Computed values

formula, space group, functional, largest atomic magnetic moment [μ_B], net magnetization [T], modulus of the electron spin polarization P(EF) [%], energy change from FM to the most stable non-FM ordering [meV per magnetic atom], measured
Au2USi2, I4/mmm, DFT-PBE, 2.41, 0.00, 0.0, -23, "ordered moment = 0.9 μB (for U, give or take 0.1, in an up-up-down pattern of equal moments, at 2 K, by neutron diffraction and magnetisation, on a single crystal)"